Simulation summary

Compound; Space group; Case; Functional; Remark; Result; experiment
Sc8Hf7WN16; #166; -; r2SCAN; -; "mass density 9.23 g/cm³; formation energy ΔE_cp relative to the most competing phases 37 meV atom⁻¹; E_coh per atom 7.04 eV/atom; D(E_F) 0.18 per eV per atom"; -
Ti14C13Bi; #160; -; PBEsol; -; net spin moment 0.00 μ_B/atom; -
K6SeS2; #71; -; r2SCAN; -; "hole self-trapping energy 0.41 eV; self-trapped hole level depth 0.93 eV"; -
chalcopyrite cadmium tin arsenide; -; -; HSE06; -; "calculated smallest direct gap 0.27 eV; calculated fundamental gap including spin–orbit effects 0.19 eV"; band gap = 0.26 eV (chalcopyrite), band gap = 0.26 eV
CdZnSi2P4; #82; -; r2SCAN; -; "shear modulus 50 GPa; Young's modulus 126 GPa"; -
CuMgAsO4; Cmcm; (130) surface; r2SCAN; -; surface energy per unit area 0.78 J/m^2; -
NbS2Br2; C2/m; interstitial H; the study of a defect (r²SCAN+rVV10, against HSE06's band edges); -; energy of formation of the defect with the Fermi energy at the gap centre, in the growth limit that favours it 1.71 eV; -
SrCa2GeS4; #6; -; r2SCAN; -; ΔE_f -1.90 eV/atom; -
BiAlGeO6; #149; -; r²SCAN+rVV10; -; ΔE_f -1.93 eV/atom; -
LaFeSi2; #63; -; r2SCAN; -; ΔE_f -0.58 eV/atom; -
CsRh4Al2Si2; #123; -; r2SCAN; -; bulk elastic modulus 63 GPa; -
Li4In6Se11; #5; -; HSE06; -; calculated band gap E_g 2.06 eV; -
Ga4As3N; #215; neutral N vacancy; r2SCAN; -; M_tot(with vacancy) − M_tot(pristine) 0.00 μ_B; -
GdNbO4 (gadolinium niobate); #141; -; r2SCAN; -; ΔE_f -3.30 eV/atom; -
(110) B2 ScRu surface; -; -; r2SCAN; -; surface energy per unit area 2.04 J/m^2; -
MgAl2HfN4; R-3m; -; HSE06; -; "calculated smallest direct gap 3.09 eV; calculated fundamental gap including spin–orbit effects 2.85 eV"; -
Ba6CaNi2W3O18; #164; -; r²SCAN+U; -; atomic volume 13.8 A^3/atom; -
HoErLuYO6; #73; -; r2SCAN; -; ΔE_f -3.91 eV/atom; -
monoclinic strontium zinc tungstate; -; -; r2SCAN; -; atomic volume 12.5 A^3/atom; volume = 12.52 Å³/atom (diffraction)
TiSn2O4; #135; -; HSE06; -; net spin moment 0.00 μ_B/atom; -
CoSb2 (cobalt diantimonide); #14; -; r2SCAN; the magnetic order is undecided; net spin moment 0.05 μ_B/atom; -
NiP (nickel monophosphide); #36; -; r2SCAN; -; ΔE_f -0.44 eV/atom; -
CaNiSi2; #63; -; r²SCAN+rVV10; -; "mass density 3.89 g/cm³; formation energy ΔE_cp relative to the most competing phases -12 meV atom⁻¹; E_coh per atom 4.81 eV/atom; D(E_F) 0.39 per eV per atom"; -
LaMnBi2; P4/nmm; -; r2SCAN; -; "mass density 8.84 g/cm³; formation energy ΔE_cp relative to the most competing phases 36 meV atom⁻¹; E_coh per atom 3.57 eV/atom; D(E_F) 0.19 per eV per atom"; -
Sr8Ca7PdO16; P-1; -; r2SCAN; -; "shear modulus 60 GPa; Young's modulus 149 GPa"; -
(011) Fe3Al2Si3 surface; #2; non-spin-polarized; r2SCAN; -; surface energy per unit area 2.11 J/m^2; -
Hf3N4 (hafnium(IV) nitride); #227; -; r²SCANh; -; net spin moment 0.00 μ_B/atom; -
InSiAsO6; #149; -; HSE06; -; calculated band gap E_g 4.61 eV; -
GeSeS; #137; -; r²SCAN+D4; -; "shear modulus 10 GPa; Young's modulus 26 GPa"; -
MgNb4O10; #1; -; r2SCAN; -; net spin moment 0.00 μ_B/atom; -
(211) Fe5Pt4Au surface; #83; -; r2SCAN; -; surface energy per unit area 1.77 J/m^2; -
(100) CsK2B6O10Br surface; #8; -; r2SCAN; perhaps lowered by a distortion; surface energy per unit area 0.79 J/m^2; -